Computed values

In experiments on unstrained SiO2 (P3221), the volume is 12.58 Å³/atom (298 K, diffraction). When α-quartz SiO2 [P3221] (-0.5% biaxial strain in the (0001) plane) is calculated with non-SCC DFTB (tight binding), the mean atomic volume is 12.2 Å3/atom.

We ran HSE06 hybrid DFT on a sheet of CeLaTe6 (+1% biaxial strain in its plane) (remark: doubtful) and found that its total magnetic moment per atom is 0.12 μB/atom.

When AlIn3O6 [R32, no. 155] (R3 order with 38% unlike pairs) is calculated with DFT (PBE) (remark: doubtful), the directional harmonic mean hole mass ⟨1/m_h*⟩⁻¹ is 4.591 m_0.

We ran DFT (PBEsol) on Zn3InGaO6 [R3m] (+1.2% uniaxial strain along [1-100]) and found that its directional harmonic mean hole mass ⟨1/m_h*⟩⁻¹ is 0.907 m_0, its strain energy is 0.759 meV/atom and its uniaxial normal stress (compression negative) is 1.720 GPa.

We ran MACE-MPA-0 (machine-learned potential) on HfNbTi2O8 [Cmm2] (-1% uniaxial strain along [100]) and found that its mean atomic volume is 11.7 Å3/atom.

We ran DFT (PBE) on MgZn2O3 [P63mc, no. 186] and found that its lattice constant a is 3.295 Å, its unit-cell edge length c is 15.73 Å, its density is 4.560 g/cm3 and its average nearest-neighbor distance is 1.998 Å.

We ran DFT (PBEsol) on a sheet of Hf2ZrS2Se4 (-2% biaxial strain in its plane) and found that its valence band maximum below the vacuum level is 5.51 eV.

When FePdNi [Imm2] (-3% uniaxial strain along [010], other dimensions held) is calculated with MACE-MPA-0 (machine-learned potential), the strain energy is 7.944 meV/atom and the uniaxial normal stress (compression negative) is -6.463 GPa.